| compound | symmetry | case | method | remark | IP [eV] | lab value |
|---|---|---|---|---|---|---|
| CuPt-ordered Ga2PAs(11-20) surface | - | 3.9 Å thin film | GGA-PBEsol | - | 5.4 | - |
| Hg5STe4(100) surface | Imm2, orthorhombic | 6.8 Å thin film | PBE+D3 | - | 5.0 | - |
| InGaZnO4(11-20) surface | R3m, rhombohedral | 6.7 Å thin film | r²SCAN | - | 6.5 | - |
| galena (PbS) | Fm-3m, cubic | (110) facet, 4.2 Å thin film | GGA-PBE | - | 4.8 | PbS (Fm-3m): ionisation energy 5 eV (photoemission threshold) |
| SnGeS2Se2 | Pm, monoclinic | ultrathin sheet, N = 2 layers | HSE06@PBE | doubtful | 6.6 | - |
| β-Si3N4(0001) surface | P6_3/m, hexagonal | 5.9 Å thin film | WC | - | 6.2 | - |
| HfSeS | - | ultrathin sheet | r²SCAN | - | 6.3 | - |
| Sb2Se3 | Pnma, orthorhombic | ultrathin sheet, N = 3 layers | LDA | - | 5.0 | Sb2Se3 (orthorhombic, Pbnm setting, Pnma): ionisation energy 5.13 eV ((100) face, XPS valence band edge and secondary electron cut-off) |
| SnO | Pmn2_1, orthorhombic | ultrathin sheet, N = 2 layers | HSE06@PBE | - | 5.8 | SnO (P4/nmm): ionisation energy 4.65 eV (film, p-type, measured in air, photoelectron spectroscopy in air) |
| H2NiO2 | P-3m1 | sheet, 2 layers | HSE03 | - | 4.0 | - |
| Al3Sb2P | I-4m2 | (100) surface, 8.5 Å film | GGA-PBE | - | 4.8 | - |
| Zr3HfSe8 | Pmm2, orthorhombic | ultrathin sheet, layer count 1 | LDA | doubtful | 6.0 | - |
| Ga2NAs | R3m | (11-20) surface, 5.4 Å film | r²SCAN | - | 5.1 | - |
| PbHfO3(001) surface | Pnma, orthorhombic | 11.6 Å thin film | LDA | - | 5.5 | - |
| Hf2ZrS5Te | - | ultrathin sheet | GGA-PBE | - | 5.2 | - |
| W2MoS3Se3 | - | sheet | r²SCAN | doubtful | 5.5 | - |
| Be3ZnO4 | Amm2 | (010) surface, 6.8 Å film | LDA | - | 4.8 | - |
| SnGe2S3(11-20) surface | P3m1, trigonal | 5.8 Å thin film | LAK | - | 4.4 | - |
| delafossite CuInO2 | R-3m | (11-20) surface, 6.7 Å film | r²SCAN | - | 4.6 | - |
| Mo4Se5S3 | Cm, monoclinic | ultrathin sheet, N = 2 layers | LDA | doubtful | 5.3 | - |
| anatase-type ZrO2(110) surface | I4_1/amd, tetragonal | 5.6 Å thin film | LDA | - | 6.9 | - |
| 2H-GaP(10-10) surface | - | 10.1 Å thin film | PBE+D3(BJ)+SOC | - | 5.3 | GaP (F-43m): ionisation energy 6 eV (approximate) |
| Ga2TeSe | P-3m1, trigonal | ultrathin sheet, layer count 1 | PBE+D4 | doubtful | 5.0 | - |
| MgTa2O6(001) surface | P4_2/mnm, tetragonal | 13.8 Å thin film | LDA | - | 7.6 | - |